Within DFT-HSE06, Hg2U [P6/mmm] is found to have a volume of 23.1 Å3/atom. In the lab, Hg2U (P6/mmm) shows a volume of 23.00 Å³/atom (diffraction).
BiMn2Rh3 [P-3m1] was studied in AM05, where its volume equals 15.2 Å3/atom.
Within DFT-PBEsol, AlB8InP6Sb4 [Pm] (uniaxial strain ∥ [010]: +1%) is found to have a volume of 16.2 Å3/atom.
Within SevenNet-0 (machine-learned potential), Ga2NbV2 [P4/mbm] (uniaxial strain ∥ [110]: -2.4%) (remark: doubtful: it relaxed to a cell whose proportions differ from the given one's by over 8%) is found to have a volume of 15.1 Å3/atom.
LaMnP2Ru [F222] was studied in SevenNet-l3i5 (machine-learned potential), where its volume equals 17.2 Å3/atom.
Within DFT-PBEsol, CaRhIn [Pnma] is found to have a volume of 21.3 Å3/atom.
Within DFT-HSE06, Ca4HfZr3S12 [Pm] is found to have a volume of 21.7 Å3/atom.
Ga5InSe3Te3 [Cm] (under 0.5 GPa) was studied in r2SCAN+D3(BJ), where its volume equals 27.9 Å3/atom.